When Cd2ZnTe3 in Imm2, No. 44 (-3% biaxial strain in the (010) plane) is calculated with PW91, the calculated band-gap energy is 0.76 eV.

When PbSnO3 in P4mm, No. 99 is calculated with DFT-HSE06, the calculated band-gap energy is 2.70 eV. Experimentally, PbSnO3 (Fd-3m) has a band gap of 2.8 eV (powder, UV-vis diffuse reflectance).

We ran DFT-HSE06 on a sheet of ZrS2 and found that its calculated band-gap energy is 2.02 eV.

We ran DFT-PBE on rhombohedral perovskite LaAlO3 and found that its calculated band-gap energy is 4.06 eV. In experiments on it, the band gap is 5.6 eV (single crystal, optical measurement).

We ran HSE06@PBE on In2GaAlO6 in Cm, No. 8 and found that its calculated band-gap energy is 3.03 eV.

When CdZn2S2Se in Imm2 (on the lattice of MgZn2S2Se) is calculated with DFT (LDA), the calculated band-gap energy is 1.16 eV.

We ran DFT-PBE on LuFe6Ge3Si3 in P-6m2, No. 187 (+0.8% uniaxial strain along [0001]) and found that its calculated band-gap energy is 0.00 eV.

We ran HSE06@PBE on Si2As3PO14 in P1 and found that its calculated band-gap energy is 4.71 eV.

We ran DFT (LDA) on SbGa2AlN4 in P-42m, No. 111 and found that its calculated band-gap energy is 0.00 eV.

We ran HSE06@PBE on SrPbZr2O6 in Pmm2, No. 25 (-3.6% uniaxial strain along [010], other dimensions held) (remark: doubtful: the step to a band edge, which was taken from another method's bands, may not hold here) and found that its calculated band-gap energy is 4.89 eV.

When Zr3TiO8 in Amm2, No. 38 (-1.5% uniaxial strain along [100], other dimensions held) is calculated with DFT-PBE, the calculated band-gap energy is 2.76 eV.

We ran WC on InGaS2 in P-6m2, No. 187 and found that its calculated band-gap energy is 0.85 eV.